DFT results

[DFT (r2SCAN)] Ti3SnO8 in P2: unit-cell edge length a = 4.604 angstrom, b = 5.594 angstrom, cell parameter along the c axis = 4.983 angstrom, calculated density = 5.051 g/cc, average nearest-neighbour interatomic distance = 1.906 angstrom, lattice parameter β (conventional cell) = 90.50 deg
[DFT (PBEsol)] CoAgCu6 in Pmm2: unit-cell edge length a = 2.561 angstrom, b = 8.404 angstrom, cell parameter along the c axis = 4.441 angstrom, calculated density = 9.521 g/cc, average nearest-neighbour interatomic distance = 2.509 angstrom
[r²SCAN+rVV10] Ge3S2Te4 in P3m1: unit-cell edge length a = 3.667 angstrom, cell parameter along the c axis = 19.61 angstrom, calculated density = 5.761 g/cc, average nearest-neighbour interatomic distance = 2.656 angstrom, distance from germanium to the closest atom in its first coordination shell = 2.490 angstrom, d_max from Ge to its first coordination shell = 2.784 angstrom
[DFT (PBEsol)] MnPd in No. 123, -0.75% uniaxial strain along [001]: unit-cell edge length a = 2.792 angstrom, cell parameter along the c axis = 3.593 angstrom, calculated density = 9.568 g/cc, average nearest-neighbour interatomic distance = 2.669 angstrom, distance from manganese to the closest atom in its first coordination shell = 2.669 angstrom, d_max from Mn to its first coordination shell = 2.792 angstrom [experimental value: unstrained MnPd (P4/mmm): a = 2.877, c = 3.585 Å (diffraction)]
[DFT (r2SCAN)] Mg2Cd8S6TeSe3 in Pm, at 4 GPa: unit-cell edge length a = 7.179 angstrom, b = 4.156 angstrom, cell parameter along the c axis = 17.07 angstrom, calculated density = 4.952 g/cc, average nearest-neighbour interatomic distance = 2.508 angstrom, distance from selenium to the closest atom in its first coordination shell = 2.484 angstrom
[DFT (r2SCAN)] TiTaRe2Mo2 in No. 44, at 5 GPa: unit-cell edge length a = 5.127 angstrom, b = 5.212 angstrom, cell parameter along the c axis = 7.294 angstrom, calculated density = 13.51 g/cc, average nearest-neighbour interatomic distance = 2.717 angstrom, distance from molybdenum to the closest atom in its first coordination shell = 2.564 angstrom
[DFT (r2SCAN)] IrIn6O12 in No. 148, -0.5% uniaxial strain along [0001]: unit-cell edge length a = 9.526 angstrom, cell parameter along the c axis = 8.930 angstrom, calculated density = 7.617 g/cc, average nearest-neighbour interatomic distance = 2.031 angstrom, distance from indium to the closest atom in its first coordination shell = 2.081 angstrom, d_max from In to its first coordination shell = 2.275 angstrom
[DFT (r2SCAN)] Sr2Ta2O7 in Cmcm: unit-cell edge length a = 3.964 angstrom, b = 27.37 angstrom, cell parameter along the c axis = 5.713 angstrom, calculated density = 6.956 g/cc, average nearest-neighbour interatomic distance = 2.046 angstrom [experimental value: a = 3.938, b = 27.199, c = 5.693 Å (on the paper's own axes)]
[hybrid DFT (HSE06)] Sc2C3N6 in R-3c, at 10 GPa: unit-cell edge length a = 5.620 angstrom, cell parameter along the c axis = 28.85 angstrom, calculated density = 2.652 g/cc, average nearest-neighbour interatomic distance = 1.378 angstrom, distance from nitrogen to the closest atom in its first coordination shell = 1.211 angstrom, d_max from N to its first coordination shell = 1.211 angstrom
[DFT (r2SCAN)] BaZnSb2 in P4/nmm, +1.6% biaxial strain in the (001) plane: unit-cell edge length a = 4.541 angstrom, cell parameter along the c axis = 12.01 angstrom, calculated density = 5.984 g/cc, average nearest-neighbour interatomic distance = 3.082 angstrom, distance from barium to the closest atom in its first coordination shell = 3.583 angstrom, d_max from Ba to its first coordination shell = 3.900 angstrom [experimental value: unstrained BaZnSb2 (SrZnBi2 type, I4/mmm): density = 6.12 g/cm³ (single crystal, X-ray density, X-ray diffraction)]
[DFT (PBEsol)] Fe5Co4Ni in No. 83: unit-cell edge length a = 6.231 angstrom, cell parameter along the c axis = 2.822 angstrom, calculated density = 8.694 g/cc, average nearest-neighbour interatomic distance = 2.416 angstrom, distance from cobalt to the closest atom in its first coordination shell = 2.412 angstrom, d_max from Co to its first coordination shell = 2.430 angstrom
[rVV10] C36H30N4 in No. 2, at 2 GPa: unit-cell edge length a = 6.434 angstrom, b = 9.087 angstrom, cell parameter along the c axis = 10.33 angstrom, calculated density = 1.447 g/cc, average nearest-neighbour interatomic distance = 1.167 angstrom, distance from hydrogen to the closest atom in its first coordination shell = 1.083 angstrom [experimental value: C36H30N4 (P-1): a = 6.993, b = 9.675, c = 10.909 Å (single crystal, 296 K, single-crystal X-ray diffraction, on the paper's own axes)]
[DFT (PBEsol)] Co3Ge in No. 63, spins ferromagnetic: unit-cell edge length a = 6.333 angstrom, b = 7.455 angstrom, cell parameter along the c axis = 3.704 angstrom, calculated density = 9.474 g/cc, average nearest-neighbour interatomic distance = 2.367 angstrom
[DFT (r2SCAN)] MgIn2GaSn2 in No. 72: unit-cell edge length a = 6.508 angstrom, b = 14.40 angstrom, cell parameter along the c axis = 6.491 angstrom, calculated density = 6.127 g/cc, average nearest-neighbour interatomic distance = 2.943 angstrom
[r²SCAN+D3(BJ)] Sb3Ga3N5As in No. 156, +1% biaxial strain in the (0001) plane: unit-cell edge length a = 3.276 angstrom, cell parameter along the c axis = 22.79 angstrom, calculated density = 5.639 g/cc, average nearest-neighbour interatomic distance = 2.055 angstrom, distance from antimony to the closest atom in its first coordination shell = 2.145 angstrom, d_max from Sb to its first coordination shell = 2.251 angstrom
[HSE06+D3] C8H8Br4 in P21/c, +2.25% biaxial strain in the (001) plane: unit-cell edge length a = 6.807 angstrom, b = 12.88 angstrom, cell parameter along the c axis = 8.457 angstrom, calculated density = 2.472 g/cc, average nearest-neighbour interatomic distance = 1.299 angstrom, distance from hydrogen to the closest atom in its first coordination shell = 1.089 angstrom [experimental value: C8H8Br4 (P21/c): a = 6.603 Å (173 K, X-ray diffraction, on the paper's own axes)]
[DFT (r2SCAN)] Mg2Ni2Si3 in C2/m, +1% uniaxial strain along [100]: unit-cell edge length a = 9.273 angstrom, b = 3.766 angstrom, cell parameter along the c axis = 6.291 angstrom, calculated density = 4.251 g/cc, average nearest-neighbour interatomic distance = 2.381 angstrom, distance from magnesium to the closest atom in its first coordination shell = 2.578 angstrom
[hybrid DFT (HSE06)] Ba2LaTaO6 in No. 148: unit-cell edge length a = 6.138 angstrom, cell parameter along the c axis = 14.79 angstrom, calculated density = 7.128 g/cc, average nearest-neighbour interatomic distance = 2.179 angstrom
[DFT (r2SCAN)] Hf2W3Ni in No. 5, at 8 GPa: unit-cell edge length a = 5.346 angstrom, b = 8.242 angstrom, cell parameter along the c axis = 5.136 angstrom, calculated density = 16.42 g/cc, average nearest-neighbour interatomic distance = 2.656 angstrom, average distance from the Hf site to its 12 nearest neighbors = 2.885 angstrom
[DFT (PBEsol)] Fe3Pd3Pt2Ni2 in No. 6: unit-cell edge length a = 6.538 angstrom, b = 2.694 angstrom, cell parameter along the c axis = 7.566 angstrom, calculated density = 12.62 g/cc, average nearest-neighbour interatomic distance = 2.515 angstrom, lattice parameter β (conventional cell) = 101.0 deg
[DFT (r2SCAN)] Cu4BeZnGe2Se6Te2 in No. 6, +1.6% biaxial strain in the (001) plane: unit-cell edge length a = 7.056 angstrom, b = 8.002 angstrom, cell parameter along the c axis = 6.916 angstrom, calculated density = 5.466 g/cc, average nearest-neighbour interatomic distance = 2.407 angstrom, distance from copper to the closest atom in its first coordination shell = 2.408 angstrom
[hybrid DFT (HSE06)] CaN6 in No. 70, -2.4% biaxial strain in the (100) plane: unit-cell edge length a = 6.040 angstrom, b = 10.83 angstrom, cell parameter along the c axis = 11.17 angstrom, calculated density = 2.256 g/cc, average nearest-neighbour interatomic distance = 1.360 angstrom, distance from calcium to the closest atom in its first coordination shell = 2.508 angstrom [experimental value: CaN6 (Fddd): a = 5.954, b = 11.036, c = 11.331 Å (single crystal, single-crystal X-ray diffraction, on the paper's own axes); unstrained CaN6 (Fddd): density = 2.2 g/cm³]
[r²SCAN+rVV10] SiBi4Te7 in No. 164: unit-cell edge length a = 4.341 angstrom, cell parameter along the c axis = 24.44 angstrom, calculated density = 7.314 g/cc, average nearest-neighbour interatomic distance = 3.047 angstrom, distance from bismuth to the closest atom in its first coordination shell = 3.055 angstrom, d_max from Bi to its first coordination shell = 3.272 angstrom
[rVV10] XeC2O4F2 in No. 12: unit-cell edge length a = 6.257 angstrom, b = 10.04 angstrom, cell parameter along the c axis = 4.815 angstrom, calculated density = 2.827 g/cc, average nearest-neighbour interatomic distance = 1.468 angstrom, lattice parameter β (conventional cell) = 91.79 deg